First-principles data

PBEsol run on Al2InPAs2 (space group I-4m2) finished: polycrystalline transverse sound velocity = 2.954 km s⁻¹, θ_D^el = 341.6 K
HSE06@PBE run on Li3Sb (space group Fm-3m) finished: computed direct band gap = 3.044 eV [measured: Li3Sb (Fm-3m): smallest direct gap 3.1 eV (film, optical)]
WC run on CdI2-type palladium ditelluride, (0001) biaxial strain, ε = +1.6% finished: near-Fermi-level density of states (DOS, window half-width ≈ 0.2 eV) = 0.489 states/eV per atom, ⟨v_F⟩ = 6.884 10⁵ m/s, Drude ħω_p (rms average over x, y and z) = 5.750 eV, intraband plasma frequency ω_p (E ∥ ab) = 5.953 eV, bare c-axis plasma frequency ω_p,c = 5.319 eV, bulk resistivity × MFP, directional mean = 12.47 10⁻¹⁶ Ω m² [measured: PdTe2 (P-3m1): plasma energy 4.5 eV (roughly, in the basal plane, at a low temperature, from the optical conductivity's spectral weight, on a single crystal); unstrained PdTe2 (P-3m1): plasma energy 4.5 eV (in the basal plane, 10 K, infrared reflectivity)]
PBEsol run on fcc Ir (space group Fm-3m) finished: bulk modulus B_0 = 391 GPa [measured: bulk modulus 355 GPa]